{"compound": "trigonal ScFeAl2O6", "space_group": "P-3m1", "method": "rSCAN", "remark": "not the ground state", "largest local spin magnetic moment μ_spin [μ_B]": 4.169}
{"compound": "LiBiCl4", "system": "two-dimensional structure", "method": "DFT (PBEsol)", "ionization energy [eV]": 7.38}
{"compound": "trigonal GaB3N2P2", "space_group": "P3m1", "method": "TPSS", "harmonic mean of the directional hole effective masses [m0]": 0.394}
{"compound": "TlCuTiN2", "space_group": "P-4m2", "method": "PET-MAD-S 1.6 (machine-learned potential)", "frequency of the lowest Γ-point optical mode (negative values denote imaginary frequencies) [cm-1]": 66.17}
{"compound": "monoclinic ordered Hf0.5Ti0.5N", "space_group": "C2", "system": "+1.2% (001) biaxial strain", "method": "r2SCAN meta-GGA", "calculated E_g [eV]": 0.00}
{"compound": "orthorhombic scandium tantalate", "space_group": "Pnc2", "system": "-0.8% [001] uniaxial strain", "method": "DFT (PBEsol)", "calculated minimum vertical band gap [eV]": 3.606}
{"compound": "α-PbO2-type germanium dioxide", "method": "HSE06@PBE", "calculated E_g [eV]": 3.12, "lab value": "GeO2 (rutile, P42/mnm): band gap = 4.68 eV (10 K, optical absorption)"}
{"compound": "tetragonal ordered Hf0.5Ti0.5Si0.5Ge0.5O4", "space_group": "I-4m2", "method": "SevenNet-0 (machine-learned potential)", "remark": "without LO-TO splitting", "highest-frequency Γ mode without LO–TO splitting [cm-1]": 913}
{"compound": "normal spinel magnesium orthostannate", "space_group": "Fd-3m", "system": "P = 5 GPa", "method": "PET-OMAD-S+D3(BJ) (machine-learned potential)", "cell volume per atom [Å3/atom]": 10.7}
{"compound": "orthorhombic ordered Ga0.4Al0.6Sb", "space_group": "Imm2", "method": "DFT (PBEsol)", "harmonic mean of the directional hole effective masses [m0]": 0.115}
{"compound": "trigonal MnCuTe2", "space_group": "P-3m1", "system": "+4.5% shear, axes [11-20] and [0001]", "method": "DFT (PBE)", "magnetic moment [μB per atom]": 1.00}
{"compound": "tetragonal VWO5", "space_group": "I4mm", "system": "P = 6 GPa", "method": "DFT (PBE)", "N(E) within ~0.2 eV of E_F [states/eV per atom]": 0.311}
{"compound": "Sc3AlN4", "space_group": "Cmmm", "method": "HSE06 hybrid DFT", "calculated minimum vertical band gap [eV]": 1.297}
{"compound": "orthorhombic TaMo3S8", "space_group": "Imm2", "system": "biaxially strained by +4.5% in the (010) plane, cell otherwise fixed", "method": "GFN1-xTB (tight binding)", "remark": "doubtful: it relaxed to a cell whose proportions differ from the given one's by over 8%", "N(E) within ~0.4 eV of E_F [states/eV per atom]": 0.394, "ΔE vs. the undeformed cell [meV/atom]": 40.38, "average of the two in-plane principal stresses (tension taken as positive) [GPa]": 7.393}
{"compound": "cubic dicobalt phosphide", "space_group": "Fm-3m", "system": "+2.25% (001) biaxial strain", "method": "PET-OMat-S (machine-learned potential)", "ΔE vs. the undeformed cell [meV/atom]": 17.11, "average of the two in-plane principal stresses (tension taken as positive) [GPa]": 10.14}
{"compound": "HfZrO4", "space_group": "Cmmm", "method": "DFT (PBE)", "volumetric mass density [g/cc]": 7.170, "avg. NN distance r_NN [Å]": 2.101, "a-axis lattice constant [Å]": 6.894, "b [Å]": 6.908, "c-axis lattice parameter [Å]": 3.246, "shortest Zr nearest-neighbor distance [Å]": 2.110}
{"compound": "tetragonal AlBP2", "space_group": "P-4m2", "method": "DFT (PBEsol)", "remark": "without LO-TO splitting", "highest-frequency Γ mode without LO–TO splitting [cm-1]": 666}
{"compound": "monoclinic PdAu5Al6", "space_group": "C2/m", "method": "DFT (PBEsol)", "volumetric mass density [g/cc]": 10.67, "avg. NN distance r_NN [Å]": 2.608, "a-axis lattice constant [Å]": 10.24, "b [Å]": 5.761, "c-axis lattice parameter [Å]": 7.130, "lattice parameter β (conventional cell) [deg]": 112.0}
{"compound": "NbPtS4", "system": "two-dimensional structure, isotropic in-plane strain of +1.2%", "method": "GFN1-xTB (tight binding)", "ΔE vs. the undeformed cell [meV/atom]": 1.676, "average in-plane stress σ_2D (+ tensile, − compressive) [N/m]": 0.674}
{"compound": "orthorhombic tantalum pentoxide", "space_group": "Pmmn", "system": "-0.5% [001] uniaxial strain", "method": "DFT (PBE)", "cell volume per atom [Å3/atom]": 14.1, "lab value": "unstrained Ta2O5 (Pmmm): volume = 12.73 Å³/atom (diffraction)"}
{"compound": "rhombohedral ordered Sc0.25Al0.25Ga0.5N", "space_group": "R3m", "system": "+0.8% (0001) biaxial strain", "method": "PET-MAD-S 1.6 (machine-learned potential)", "ΔE vs. the undeformed cell [meV/atom]": 2.214, "average of the two in-plane principal stresses (tension taken as positive) [GPa]": 4.587}
{"compound": "tetragonal NiPtAgAl", "space_group": "P4mm", "method": "DFT (PBE)", "bulk elastic modulus [GPa]": 146}
{"compound": "rhombohedral ordered MgS0.8Te0.2", "space_group": "R3m", "method": "DFT (PBEsol)", "CBM effective mass [m0]": 0.24}
{"compound": "SiGe", "space_group": "Cm", "system": "+3% shear strain between [010] and [001]", "method": "DFT (PBE)", "harmonic mean of the directional hole effective masses [m0]": 0.134, "ΔE vs. the undeformed cell [meV/atom]": 3.090, "shearing stress [GPa]": 1.486}